Computed values

[DFT (PBEsol)] Pd₆InSn₇ in Cm, No. 8: atomic volume = 20.7 Å³ per atom
[PET-OMat-S (machine-learned potential)] MnFe₃PtPd in Pmm2, No. 25: atomic volume = 12.7 Å³ per atom
[MACE-MPA-0 (machine-learned potential)] BaPt₂Sb₂ in C2/m, No. 12: atomic volume = 25.0 Å³ per atom
[DFT (r2SCAN)] CaCo₂B₂N in I4/mmm, No. 139: atomic volume = 10.3 Å³ per atom
[PET-OMat-S (machine-learned potential)] VPd in P4/nmm, No. 129: atomic volume = 14.4 Å³ per atom
[BEEF-vdW] SrPb4Se5 in Immm: atomic volume = 31.2 Å³ per atom
[rev-vdW-DF2] WSTe in P6₃mc, No. 186: atomic volume = 21.2 Å³ per atom
[r²SCAN+D3(BJ)] CsKAgSb in Ama2: atomic volume = 37.6 Å³ per atom
[DFT (r2SCAN)] Ir₃Fe₃Ni in Cmcm, No. 63 (remark: not the ground state; doubtful): atomic volume = 12.9 Å³ per atom
[hybrid DFT (HSE06)] Zr4N3O in Cmmm: atomic volume = 11.9 Å³ per atom
[PET-OMat-S (machine-learned potential)] AlB2-type GdB₂: atomic volume = 12.4 Å³ per atom
[DFT (PBEsol)] FeCoPd₂Ni₅ in Cm, No. 8: atomic volume = 11.5 Å³ per atom
[hybrid DFT (HSE06)] hcp In in P6₃/mmc, No. 194: atomic volume = 26.9 Å³ per atom; vs experimental value: In (I4/mmm): volume = 26.02 Å³/atom (diffraction)
[DFT (PBEsol)] Ca₄Mg₂CoRh₃ in C2, No. 5: atomic volume = 20.8 Å³ per atom
[PET-MAD-S 1.6 (machine-learned potential)] Rb₂Na₂MgCd₃Bi₄ in Fmm2, No. 42: atomic volume = 33.8 Å³ per atom
[PET-OMat-S (machine-learned potential)] W4Mo4CoNi in P1: atomic volume = 15.1 Å³ per atom
[DFT (r2SCAN)] Ca₂PF in Pmmn, No. 59: atomic volume = 21.3 Å³ per atom
[DFT (r2SCAN)] In₈Sn in I4/mmm, No. 139: atomic volume = 26.5 Å³ per atom
[SG4] YNi₄Ge in Cmmm, No. 65: atomic volume = 13.6 Å³ per atom
[r²SCAN+rVV10] TiCrAlC in P-6m2, No. 187: atomic volume = 12.2 Å³ per atom
[PET-OMat-S (machine-learned potential)] Ru5NiIr5Co in Imm2: atomic volume = 13.7 Å³ per atom
[MS1] MgHgSe₂ in Cm, No. 8: atomic volume = 27.9 Å³ per atom
[DFT (PBEsol)] TaTi₃Mo₂ in P4/mmm, No. 123: atomic volume = 16.2 Å³ per atom
[DFT (r2SCAN)] LaSbO₄ in I4₁/a, No. 88: atomic volume = 14.3 Å³ per atom
[DFT (r2SCAN)] SrCu₃Si₂ in P6₃/mmc, No. 194: atomic volume = 16.9 Å³ per atom
[vdW-DF2] YScPd2 in Immm: atomic volume = 21.3 Å³ per atom
[MACE-MPA-0 (machine-learned potential)] SrRuIrSi₂ in I-4m2, No. 119: atomic volume = 18.5 Å³ per atom
[hybrid DFT (HSE06)] CsKCuBrCl₆ in I-4m2, No. 119: atomic volume = 31.4 Å³ per atom
[DFT (r2SCAN)] V5MnSi2 in P-4m2: atomic volume = 12.3 Å³ per atom
[DFT (PBEsol)] Rb₄TeSSe₄ in Cm, No. 8: atomic volume = 32.8 Å³ per atom
[r²SCAN+D3(BJ)-ATM+SOC] Ta2RuPt in I4/mmm: atomic volume = 15.8 Å³ per atom
[DFT (PBEsol)] MgScIrNi in F-43m, No. 216: atomic volume = 15.0 Å³ per atom